According to strained cells' stresses (r2SCAN+rVV10), CsInSb3As (P1) (temperature: 600, bands: hse06, carriers: electrons, doping: 19) has a longitudinal modulus, as AMSET was given it of 32 GPa. According to r2SCAN, Bi$_6$La$_2$Ni (P$\bar{4}$m2) has a formation energy of -0.51 eV/atom. According to G₀W₀@r2SCAN (with r2SCAN's spin-orbit coupling added), cinnabar HgTe (P3$_1$21) has a calculated least direct gap by G0W0 with spin-orbit coupling of 1.01 eV and a calculated excess of the least direct gap over the band gap by G0W0 with spin-orbit coupling of 0.07 eV. According to HSE06, Gd$_2$H$_3$O$_3$Y (Imm2) has a calculated band gap of 4.71 eV. According to r2SCAN, the (110) facet of ordered PtHg$_{0.5}$Cd$_{0.5}$ (I4/mmm) has a surface energy of 1.08 J/m2. According to r2SCAN+U, FeVO4 (C2/m) has a lowest optical vibration at Γ of -31 cm⁻¹. According to r2SCAN, Cu$_2$O$_3$ (Fdd2) has a volume of 9.9 Å³/atom. At the r2SCAN level, HfZr2Ta2O11 (C2) shows a volume of 14.1 Å³/atom. According to r2SCAN, Al$_2$MgP$_4$Si (Cm) has a density of 2.31 g/cm³ and a cohesive energy of 4.02 eV/atom. At the r2SCAN level, the (010) facet of B$_2$MoNiTa (Imm2) (spin-paired calculation) shows a surface energy of 3.21 J/m2. According to r2SCAN, C$_3$N$_6$Sc$_2$ (R$\bar{3}$c) has a density of 2.35 g/cm³, an energy above competing phases of -67 meV/atom and a cohesive energy of 6.28 eV/atom. According to r2SCANh, O$_4$RuV (P$\bar{4}$2$_1$m) has a largest atomic moment of 1.05 μB and a magnetisation of 0.00 T. At the HSE06 level, BDyO$_3$ (Pnma) (remark: 4f levels left out) shows a calculated band gap of 6.61 eV. According to r2SCAN, MoNW (Pbcm) has a density of 13.56 g/cm³, an energy above competing phases of 74 meV/atom, a cohesive energy of 6.42 eV/atom and a states at Fermi level of 0.38 per eV per atom. At the r2SCAN+rVV10 level, the (01$\bar{1}$4) facet of BiLa$_2$NaSSe (P$\bar{3}$m1) shows a surface energy of 0.54 J/m2. According to r2SCAN, ScTc$_2$ (P6$_3$/mmc) has a formation energy of -0.31 eV/atom. At the r2SCAN+rVV10 level, C$_4$K$_3$S (R$\bar{3}$m) shows a magnetic moment of 0.00 μB/atom. At the r2SCAN level, MgIn (P4/mmm) shows a volume of 22.7 Å³/atom. In experiments on it, the volume is 23.03 Å³/atom (diffraction). At the TASK level, SiP (P-3m1) shows a calculated excess of the least direct gap over the band gap in TASK of 1.55 eV. According to r2SCAN+U, Cu$_3$Li$_2$Na$_3$O$_{12}$Ti$_4$ (C2/m) has a shear modulus of 54 GPa and a Young's modulus of 141 GPa. According to r2SCAN, Be$_2$Se$_4$Si (I$\bar{4}$2m) has a bulk modulus of 56 GPa. According to HSE06, Cs$_2$N$_4$O$_3$ (R3m) has a calculated band gap of 4.32 eV. According to Boltzmann equation in PET-MAD, on a structure that the potential relaxed and DFT didn't, Ag2InGaTe4 (I-4) (temperature: 300) has a mean lattice thermal conductivity at 300 K by the Boltzmann equation in a learned potential of 1.97 W/(m K), a lattice thermal conductivity in its best direction at 300 K by the Boltzmann equation in a learned potential of 1.99 W/(m K), a lattice thermal conductivity in its worst direction at 300 K by the Boltzmann equation in a learned potential of 1.94 W/(m K), a ratio of the best direction's lattice thermal conductivity to the worst's at 300 K by the Boltzmann equation in a learned potential of 1.02, a mean lattice thermal conductivity with one isotope of each element at 300 K by the Boltzmann equation in a learned potential of 1.98 W/(m K) and a mean width of the phonons, as a share of their frequency, at 300 K by the Boltzmann equation in a learned potential of 3.63 %. According to r2SCAN, the (20$\bar{1}$) facet of IrO$_6$RbTa (Imm2) has a surface energy of 0.85 J/m2.